{"compound": "Bi3InO6", "space_group": "R-3", "system": "S substituting for O (4-fold site), 1 in 24", "method": "GW (G0W0@r2SCAN)", "theoretical largest gap near E_F [eV]": 3.006, "theoretical gap between the highest occupied and lowest unoccupied levels [eV]": 3.006}
{"compound": "LaRhGa3", "space_group": "I4mm, no. 107", "method": "DFT (r2SCAN)", "cell volume per atom [Å³/atom]": 20}
{"compound": "YScSn", "space_group": "P4/nmm", "method": "SevenNet-0 (machine-learned potential)", "remark": "without LO-TO splitting", "ω_max(Γ) [1/cm]": 171}
{"compound": "CdZn2S3", "space_group": "P31m, no. 157", "method": "SG4", "remark": "doubtful: it includes the strain energy of another functional's geometry", "ΔE_f [eV atom⁻¹]": -0.7}
{"compound": "Na4InBr5", "space_group": "I4/m, no. 87", "system": "(100) surface plane, 19.2 Å film", "method": "DFT (LDA)", "theoretical minimum direct energy gap [eV]": 2.642}
{"compound": "ScNi2B2C", "space_group": "I4/mmm, no. 139", "system": "(100) surface plane, 6.7 Å film", "method": "DFT (LDA)", "average DOS within approximately ±0.2 eV of the Fermi level [states/eV per atom]": 0.583}
{"compound": "V6Ga2C", "space_group": "I4/mmm, no. 139", "system": "(101) surface plane, 17.6 Å film", "method": "SG4", "average DOS within approximately ±0.2 eV of the Fermi level [states/eV per atom]": 0.849}
{"compound": "Hf3Mn2Ag", "space_group": "P4/mmm, no. 123", "system": "(110) surface plane, 8.8 Å film", "method": "WC", "remark": "doubtful: it includes the strain energy of another functional's geometry", "surface energy γ [J m⁻²]": 2.2}
{"compound": "CoCu2Al", "space_group": "C2/m, no. 12", "system": "(010) surface plane, 5.4 Å film", "method": "DFT (PBEsol)", "magnetization M [μB per atom]": 0.3}
{"compound": "BaCa2Mg", "space_group": "P4/mmm, no. 123", "system": "substitutional copper impurity at the magnesium site (Cu_Mg), 1 in 8", "method": "DFT (r2SCAN)", "unit-cell edge length a [Å]": 3.977, "unit-cell edge length c [Å]": 10.54, "mean dopant-site bond length (CN = 8) [Å]": 3.252, "atomic volume change ΔΩ/Ω_0 [%]": -1.666}
{"compound": "YRhAl5", "space_group": "P4/mmm, no. 123", "method": "DFT (r2SCAN)", "remark": "doubtful", "average DOS within approximately ±0.4 eV of the Fermi level [states/eV per atom]": 0.228}
{"compound": "Pd3S2", "space_group": "R32, no. 155", "system": "(10-11) surface plane, 13.1 Å film", "method": "DFT (r2SCAN)", "avg. NN distance r_NN [Å]": 2.401, "slab thickness d between the centres of the outermost atoms [Å]": 10.95, "shortest interatomic distance [Å]": 2.361}
{"compound": "B11 TiAg", "space_group": "P4/nmm", "system": "Cd substituting for Ag, 1 in 16", "method": "r2SCAN+rVV10", "average DOS within approximately ±0.4 eV of the Fermi level [states/eV per atom]": 0.536}
{"compound": "Mn3Co4Ga", "space_group": "I4/mmm, no. 139", "method": "DFT (PBEsol)", "C13 [GPa]": 182.6, "C33 [GPa]": 311.0, "C44 [GPa]": 157.4, "largest atomic spin magnetic moment [μB]": 2.851, "Poisson's ratio (Hill)": 0.287, "polycrystalline longitudinal sound velocity [km s⁻¹]": 6.567}
{"compound": "Ti2RhN", "space_group": "R-3m, no. 166", "method": "BEEF-vdW", "remark": "doubtful: it includes the strain energy of another functional's geometry", "ΔE_f [eV atom⁻¹]": -1.1}
{"compound": "beta-InSe", "system": "substitutional sodium impurity at the indium site (Na_In), 1 in 16", "method": "r2SCAN+D3(BJ)", "theoretical largest gap near E_F [eV]": 0.365, "theoretical gap between the highest occupied and lowest unoccupied levels [eV]": 0.365, "expt.": "InSe (P63/mmc): band gap 1.34 eV (as the energy of the lowest free exciton, at 17 K, by optical absorption, on a single crystal)"}
{"compound": "2H-CrS2", "system": "substitutional aluminum impurity at the chromium site (Al_Cr), 1 in 8", "method": "DFT (LDA)", "remark": "doubtful: it includes the strain energy of another functional's geometry", "substitution energy E_sub [eV]": 2.9}
{"compound": "InGa2BAs4", "space_group": "Cm, no. 8", "system": "(010) surface plane, 5.9 Å film", "method": "hybrid DFT (HSE06)", "surface energy γ [J m⁻²]": 0.6}
{"compound": "Co2PdNi4", "space_group": "R-3m", "system": "(11-20) surface, 5.0 Å film", "method": "EAM (force field)", "surface energy γ [J m⁻²]": 2.0}
{"compound": "CaTi2O4-type MgAl2O4", "system": "substitutional rhenium impurity at the magnesium site (Re_Mg), 1 in 6", "method": "r2SCAN+D3(BJ)", "total magnetization of the cell [μB]": 1, "largest atomic spin magnetic moment [μB]": 0.621}
{"compound": "Hf4CuAg3Ge8", "space_group": "I-42m", "method": "PET-OMAD-S (machine-learned potential)", "cell volume per atom [Å³/atom]": 17}
{"compound": "Ba2CuTeO6", "space_group": "C2/m, no. 12", "system": "neutral tellurium-site vacancy (V_Te) (site 1 of 2), 40-atom cell", "method": "PBEsol+DMFT", "maximum dynamically screened moment of a d shell in the paramagnetic state [μB]": 0.920, "largest instantaneous d-shell magnetic moment [μB]": 0.970}
{"compound": "Pb4Sn3S5Se2", "space_group": "Cm", "system": "Sb substituting for Sn (site 1 of 3), 1 in 9", "method": "PET-OMat-S (machine-learned potential)", "substitution energy E_sub [eV]": 0.8}
{"compound": "BaCuBSe3", "space_group": "C2/m, no. 12", "method": "DFT (r2SCAN)", "ΔE_f [eV atom⁻¹]": -0.9}
{"compound": "VCo3", "space_group": "Pm-3m", "system": "(311) surface, 5.2 Å film", "method": "DFT (PBEsol)", "remark": "doubtful", "surface energy γ [J m⁻²]": 3.5}
{"compound": "Ba4Au5Ge3", "space_group": "Cm", "system": "neutral Au vacancy (next to 3 Ge), 36-atom cell", "method": "r2SCAN+SOC", "average DOS within approximately ±0.4 eV of the Fermi level [states/eV per atom]": 0.397}
{"compound": "SrCuZn3", "space_group": "Cmcm", "system": "(100) surface, 9.0 Å film", "method": "PET-OMat-S (machine-learned potential)", "surface energy γ [J m⁻²]": 0.7}
{"compound": "Sc3Sb2Te", "system": "(010)-cut slab, about 12 Å thick ({110} on the underlying cubic axes), with Bi for the outermost Sb", "method": "rVV10", "average DOS within approximately ±0.2 eV of the Fermi level [states/eV per atom]": 0.716}
{"compound": "LaFeSi2", "space_group": "Cmcm, no. 63", "system": "(100) surface plane, 10.3 Å film", "method": "DFT (r2SCAN)", "average DOS within approximately ±0.2 eV of the Fermi level [states/eV per atom]": 0.466, "largest atomic spin magnetic moment [μB]": 2.677}
{"compound": "ordered Ta0.5Nb0.5Pd2", "space_group": "Cmmm, no. 65", "method": "DFT (PBEsol)", "remark": "doubtful: it relaxed to a cell whose proportions differ from the given one's by over 8%", "cell volume per atom [Å³/atom]": 16}
{"compound": "SrAc2S2H4", "space_group": "I4/mmm, no. 139", "method": "DFT (PBEsol)", "remark": "without LO-TO splitting", "ω_max(Γ) [1/cm]": 1004}
{"compound": "Sc3ZrGe2C2", "space_group": "P3m1", "system": "Hf substituting for Sc (site 1 of 3), 1 in 12", "method": "optB88-vdW", "average DOS within approximately ±0.4 eV of the Fermi level [states/eV per atom]": 0.281}